DFT results

formula, space group, system, method, remark, result, experimental value
NiAgAl2, Fm-3m, -, AM05, -, lowest ω_opt(Γ) (< 0 if imaginary) 136.3 1/cm, -
RhCuAl4, C2/m, -, r2SCAN, -, volume per atom 14.0 Å3/atom, -
Ta4Mn, I4/m, -, HSE06, -, bulk modulus B_0 217 GPa, -
TiTaRe2Mo2, Imm2, at 5 GPa, r2SCAN, -, maximum distance from Mo to its first-shell neighbors 2.583 angstrom; ΔV/V_0 -1.822 %, -
MoNiCu5, Cm, -, r2SCAN, -, density of states within about 0.2 eV of the Fermi energy 0.694 states/eV per atom, -
NaVF3, Imma, -, N12, -, largest local magnetic moment (spin contribution) 2.667 μ_B, -
C2H12In2N2, P21/c, -, r2SCAN+D4+SOC, doubtful, harmonic mean of the directional hole effective masses 1.897 m₀, -
BaTaRhO6, P312, -, MACE-MPA-0 (machine-learned potential), -, lowest ω_opt(Γ) (< 0 if imaginary) 65.00 1/cm, -
Sc4Ru3Pd, I41/amd, -, r2SCAN, -, density of states within about 0.4 eV of the Fermi energy 0.543 states/eV per atom, -
WP, P63/mmc, -, r2SCAN, -, volume per atom 17.6 Å3/atom, WP (Pnma): volume = 14.39 Å³/atom (diffraction)
BaSrAgCuO4, Pmmm, +2.4% shear deformation between [100] and [001], PET-MAD-S 1.6 (machine-learned potential), -, elastic strain energy 0.974 meV/atom; shear stress 0.895 GPa, -
Ti6Al2O, Fm-3m, -, PBEsol, -, formation energy per atom -0.90 eV per atom, -
ordered In0.6Sc0.4N, C2/m, "+3% [001] uniaxial strain, lateral dimensions fixed", PBEsol, -, CBM effective mass 0.17 m₀, -
LaFeCN, P4/nmm, -, MS2, -, density of states within about 0.2 eV of the Fermi energy 0.372 states/eV per atom, -
GaAl4N2P3, I-4m2, -0.5% uniaxial strain along [001], PET-OMAD-S (machine-learned potential), -, elastic strain energy 0.076 meV/atom; uniaxial tensile stress (negative in compression) -0.312 GPa, -
Ag2TeBr6, R-3, "R-3-ordered, unlike-pair fraction 33%", rev-vdW-DF2, -, formation energy per atom -0.40 eV per atom, -